DFT results

With PBEsol, we obtain for the Sc₂TiRu₃Si₃ (010) surface (Amm2, no. 38) (17.4 Å film) a density of states within about 0.2 eV of the Fermi energy of 0.537 states/eV per atom.
With r²SCAN+SOC, we obtain for the point defect Sn_Si (site 2 of 2) in ordered Pt₂Ge₀.₂Si₀.₈ (P-1, no. 2) (1 in 8) (remark: doubtful: it includes the strain energy of another functional's geometry) an energy of substitution of 1.02 eV.
Calculations on the Mn₅Ni (10-10) surface (P-62m, no. 189) (11.1 Å film) with PBEsol (remark: doubtful) yield a net magnetic moment μ of 0.67 μB/atom.
Calculations on the Hf₂Ni₃CuAl₂ (11-20) surface (P3m1, no. 156) (6.1 Å film) with HSE12s yield a density of states within about 0.2 eV of the Fermi energy of 0.649 states/eV per atom.
With r²SCAN+D3(BJ)-ATM, we obtain for the HfGeSe (100) surface (P4/nmm, no. 129) (11.1 Å film) an EA of 4.38 eV.
With r2SCAN, we obtain for CsYbS₂ (P6₃/mmc, no. 194) a lattice parameter a of 4.058 angstrom and a cell length c of 15.99 angstrom. Measurements on CsYbS2 (P63/mmc) find a = 4.022 Å.
Calculations on the (010) surface of BaRh2Si2 (P21/c) (13.3 Å film) with BEEF-vdW yield a density of states within about 0.2 eV of the Fermi energy of 0.428 states/eV per atom.
Calculations on the KAuCl₂ (11-20) surface (P6₃/mmc, no. 194) (12.4 Å film) with MS1 (remark: doubtful: it includes the strain energy of another functional's geometry) yield a surface energy σ of 0.10 J/m2.
Calculations on the Ru₂Co₃ (100) surface (C2/m, no. 12) (3.6 Å film) with PBEsol yield a net magnetic moment μ of 1.10 μB/atom.
Calculations on the (010) surface of Fe2P2O7 (P21/c) (9.8 Å film) with r²SCAN+rVV10 yield a surface energy σ of 0.79 J/m2.
With HSE06, we obtain for the point defect Mo_W in CrWN₂ (Cm, no. 8) (1 in 8) a density of states within about 0.4 eV of the Fermi energy of 0.202 states/eV per atom, a DOS spin polarization near EF of 9.12 %, a total spin magnetic moment of the cell of 0.182 μ_B and a maximum site-projected spin moment of 2.952 μ_B.
Calculations on N substituting for O in FrNbOBr4 (C2) (1 in 5) with DSH (remark: doubtful) yield a calculated widest band gap in the vicinity of the Fermi level of 2.683 eV.
With HSE06, we obtain for the Y₂FeGa₆ (111) surface (Fm-3m, no. 225) (9.9 Å film) (remark: doubtful) a DOS spin polarization near EF of 7.46 %.
Calculations on Cd₂SnPbAs₂Sb₂ (P1, no. 1) with SG4 yield a ΔEf of 0.08 eV atom⁻¹.
Calculations on CsK3Mg2Pb2 (Pm) with SOGGA (remark: doubtful: the k-points may have missed a band edge, or a crossing of bands) yield a calculated gap between the highest occupied and lowest unoccupied levels of 0.023 eV.
Calculations on the point defect Ag_Au⁰ (10-fold site) in Au₇Ag₂In₂ (C2/m, no. 12) (33-atom cell) with PBEsol yield a density of states within about 0.4 eV of the Fermi energy of 0.315 states/eV per atom.